tetragonal AlAu3Pd4 [I4/mmm, No. 139] was studied in r²SCAN+SOC, where its N(E) within ~0.2 eV of E_F equals 0.199 states/eV per atom.
tetragonal Al4NP2As [P-4m2, No. 115] was studied in PET-OMat-S (machine-learned potential) (remark: without LO-TO splitting), where its top zone-centre optical mode equals 498 1/cm.
rhombohedral IrRbS2 [R-3m, No. 166] was studied in vdW-DF-cx, where its lowest zone-center optical phonon frequency (negative if imaginary) equals 86.29 1/cm.
hexagonal AcRbS2 [P63/mmc, No. 194] was studied in r²SCAN+D4, where its static relative permittivity equals 10.6.
hexagonal Zr2HfB6 [P6/mmm, No. 191] was studied in HSE12, where its elastic modulus C33 equals 483.4 GPa, its elastic modulus C44 equals 284.1 GPa, its Poisson's ratio (Voigt–Reuss–Hill average) equals 0.118, its v_L (polycrystal) equals 8.845 km s⁻¹, its transverse acoustic velocity v_T in polycrystalline form equals 5.820 km s⁻¹ and its Debye temperature (elastic) equals 879.6 K.
Within LDA, rhombohedral zirconium(IV) telluride [R-3m, No. 166] (ε_biax = +1% in the (0001) plane) is found to have a N(E) within ~0.2 eV of E_F of 0.338 states/eV per atom, an average Fermi velocity of 5.480 10⁵ m/s, an elastic strain energy of 1.546 meV atom⁻¹ and a half-trace of the in-plane stress tensor (compression negative) of 0.745 GPa.
Within vdW-DF-C09, monoclinic NbLaBa2O6 [C2/m, No. 12] (+2% strain along the [010] axis, no transverse cell relaxation) is found to have an elastic strain energy of 3.920 meV atom⁻¹ and a uniaxial stress σ (positive in tension) of 3.855 GPa.
Within LDA, orthorhombic Sn6TeSe3 [Amm2, No. 38] (remark: doubtful: it includes the strain energy of another functional's geometry) is found to have a heat of formation of -0.12 eV/atom.
Within vdW-DF-cx, trigonal Zn3Hg2CdS6 [P3m1, No. 156] is found to have a direction-averaged hole mass m_h (harmonic mean) of 0.247 mₑ.
Within optB88-vdW, monoclinic ZrY2N3 [C2/m, No. 12] is found to have a N(E) within ~0.4 eV of E_F of 0.201 states/eV per atom.
Within r2SCAN, tetragonal Rh4TiIn3 [P4/mmm, No. 123] is found to have a N(E) within ~0.2 eV of E_F of 0.444 states/eV per atom.
orthorhombic indium monochloride [Cmcm, No. 63] (ε_biax = -0.75% in the (001) plane) was studied in r2SCAN, where its volume per atom equals 29.3 Å³ per atom. When unstrained InCl (P213) is measured, the volume is 29.56 Å³/atom (diffraction).